When monoclinic SnHfMg4O8 (C2/m) is calculated with DFT-r2SCAN, the electron effective mass m* is 0.38 m₀.

When Pt3NiAl4 (R3) is calculated with DFT-PBE (remark: doubtful), the electronic density of states near the Fermi level (within about 0.2 eV) is 0.186 states/eV per atom.

When MgSiN2 (R3m) is calculated with DFT-PBEsol, the B_0 is 159 GPa. Experiment gives MgSiN2 (Pna21) a bulk modulus of 184 GPa (powder).

When tetragonal CoFeB2 (I-4m2) (ε_biax = -2.25% in the (001) plane) is calculated with SCAN, the net magnetization is 0.46 μB per atom.

When monoclinic ordered Ge1.5Si1.5N4 (Pm) is calculated with DFT-r2SCAN, the theoretical minimum vertical band gap is 3.732 eV.

When rhombohedral Sn2CuPdNi4 (R-3m) is calculated with MACE-MPA-0 (machine-learned potential), the softest optical mode frequency at q = 0 (negative if unstable) is 72.19 cm⁻¹.

We ran MACE-MPA-0 (machine-learned potential) on tetragonal Cu3MnNi4 (I4/mmm) and found that its C44 is 110.4 GPa, its Voigt-Reuss-Hill Poisson ratio ν_VRH is 0.297, its longitudinal wave speed c_L in a polycrystal is 5.506 km s⁻¹, its transverse sound velocity v_t of the polycrystalline aggregate is 2.957 km s⁻¹ and its Debye characteristic temperature from elastic data is 433.0 K.

We ran DFT (LDA) on tetragonal ordered AlP0.25As0.75 (I-42m) and found that its ΔE_f is -0.50 eV/atom.

We ran MACE-MPA-0 (machine-learned potential) on LuSc3AlN5 (R3m) and found that its average volume per atom is 11.3 Å^3/atom.

We ran PET-OMat-S+D3(BJ) (machine-learned potential) on trigonal ordered MoS1.5Te0.5 (P3m1) (uniaxial strain ∥ [0001]: +0.75%) (remark: without LO-TO splitting) and found that its maximum zone-center phonon frequency (no LO-TO splitting) is 449 cm⁻¹.

When α-SnO (P4/nmm) (+3% biaxial strain in the (001) plane) is calculated with PBE+D3(BJ), the average volume per atom is 18.1 Å^3/atom. Measurements on unstrained SnO (P4/nmm) find a volume of 17.48 Å³/atom (diffraction).

We ran DFT-PBEsol on trigonal SnNaCsF6 (P3m1) (remark: without LO-TO splitting) and found that its maximum zone-center phonon frequency (no LO-TO splitting) is 553 cm⁻¹.

We ran DFT-PBEsol on orthorhombic Nb3TiO8 (Immm) (external pressure of 4 GPa) and found that its electronic density of states near the Fermi level (within about 0.4 eV) is 0.519 states/eV per atom.

When tetragonal ScSbGe2Te2 (P4mm) (ε_biax = +0.5% in the (001) plane) is calculated with DFT-PBEsol, the strain perpendicular to the (001) plane is -0.439 %.

When Pb2NbTaO6 (P4/mmm) is calculated with DFT-PBEsol, the theoretical density is 9.873 g/cm³, the mean NN distance is 2.173 Å, the lattice parameter a is 4.039 Å, the c lattice constant is 8.086 Å and the avg. NN distance at the Nb site (6 neighbors) is 2.027 Å.

When an ultrathin sheet of NbLuSe4 (in-plane uniaxial ε = -0.75%, ⊥ shortest lattice translation) is calculated with DFT-PBEsol, the electronic density of states near the Fermi level (within about 0.2 eV) is 0.156 states/eV per atom, the E_strain is 0.388 meV atom⁻¹ and the uniaxial membrane stress (negative in compression) is -0.441 N/m.